PBE+U run on K5VO4 in No. 59 finished: maximum local spin moment = 1.840 μ_B
r2SCAN meta-GGA run on CoTiF6 in No. 225, -4.5% equibiaxial strain in (001) (remark: not the ground state) finished: maximum local spin moment = 2.546 μ_B, mean in-plane stress (negative in compression) = -15.55 GPa
rev-vdW-DF2 run on CoCuTe3 in No. 12, -2% equibiaxial strain in (001) finished: net magnetization = 0.09 μB per atom
DFT (PBEsol) run on ordered Ga0.75Al0.25N in No. 215, +1% equibiaxial strain in (001) finished: density = 5.398 g/cc, mean nearest-neighbor separation = 1.921 Å, shortest Ga–neighbor distance in the first coordination shell = 1.953 Å, longest Ga–X distance (X = first-shell neighbor) = 1.953 Å, strain along the (001) plane normal = -1.106 %
HSE06 hybrid DFT run on Ge5Si7 in P3m1 finished: calculated energy gap = 1.10 eV
revPBE run on MoWO5 in No. 38 (remark: doubtful: it includes the strain energy of another functional's geometry) finished: E_f = -1.83 eV/atom
r2SCAN meta-GGA run on ZrMnSn2 in No. 25, spin polarization neglected finished: DOS near EF (about ±0.4 eV) = 0.871 states/eV per atom
DFT (PBEsol) run on Co2PBi in No. 187 finished: density = 9.969 g/cc, mean nearest-neighbor separation = 2.366 Å, lattice parameter a = 3.256 Å
MACE-MPA-0 (machine-learned potential) run on HfZrTiS6 in No. 156 finished: compression modulus = 94 GPa
MS2 run on orthorhombic PtGe finished: DOS near EF (about ±0.2 eV) = 0.237 states/eV per atom
DFT (PBE) run on ZrCuHg2 in F-43m, +1% biaxial strain in the (001) plane finished: DOS near EF (about ±0.2 eV) = 0.435 states/eV per atom, average electron speed at the Fermi level = 5.446 10⁵ m/s, total energy per atom referenced to zero strain = 0.365 meV atom⁻¹, mean in-plane stress (negative in compression) = 0.386 GPa
DFT (PBE) run on TiSnSe4, nanosheet finished: DOS near EF (about ±0.2 eV) = 0.218 states/eV per atom
r2SCAN meta-GGA run on YGaAl2N4 in No. 12 finished: average electron effective mass = 0.48 mₑ
PET-MAD-S 1.6 (machine-learned potential) run on TiTaVSi6 in P2 finished: E_f = -0.48 eV/atom
DFT (PBE) run on FeCo2Te4 in No. 12 finished: DOS near EF (about ±0.2 eV) = 0.685 states/eV per atom, degree of spin polarisation around EF = -14.38 %, maximum local spin moment = 1.275 μ_B
PBE+D3 run on CuZn3O4 in No. 156 finished: net magnetization = 0.05 μB per atom
DFT (PBEsol) run on PbGeTi2O6 in No. 123 finished: directional harmonic mean hole mass ⟨1/mh*⟩⁻¹ = 0.414 mₑ, Voigt–Reuss–Hill shear modulus = 88.54 GPa, E_VRH = 230.4 GPa, C11 = 321.6 GPa, C12 = 134.5 GPa
r2SCAN meta-GGA run on HfTiO4 in P21 finished: shortest O–neighbor distance in the first coordination shell = 1.884 Å, longest O–X distance (X = first-shell neighbor) = 2.210 Å
SCAN run on TiPdAgIn in F-43m finished: DOS near EF (about ±0.2 eV) = 0.567 states/eV per atom, average electron speed at the Fermi level = 3.321 10⁵ m/s
DFT (PBE) run on ordered Al0.75Ga0.25Sb0.5As0.5 in No. 42 finished: density = 4.213 g/cc, mean nearest-neighbor separation = 2.559 Å, lattice parameter a = 8.455 Å, cell parameter along the b axis = 8.465 Å, length of lattice vector c = 11.98 Å, average distance from the Sb site to its 4 nearest neighbors = 2.657 Å
PBE+D3(BJ) run on HfCl4 in P2/c, -2% uniaxial strain along [001] finished: lattice parameter a = 6.274 Å, cell parameter along the b axis = 7.471 Å, length of lattice vector c = 6.052 Å, density = 3.931 g/cc, mean nearest-neighbor separation = 2.372 Å, shortest Hf–neighbor distance in the first coordination shell = 2.308 Å; vs experiment: HfCl4 (P2/c): a = 6.327, b = 7.377, c = 6.2 Å (diffraction, on the paper's own axes); unstrained HfCl4 (P2/c): density = 3.9 g/cm³
DFT-LDA run on Ag2CuSn in No. 156, under 5 GPa pressure finished: volume = 16.4 Å³/atom
r2SCAN meta-GGA run on TiNbVN3 in No. 44 finished: E_f = -1.44 eV/atom
DFT (PBE) run on Zn2SnGeO6 in R3 finished: average electron effective mass = 0.20 mₑ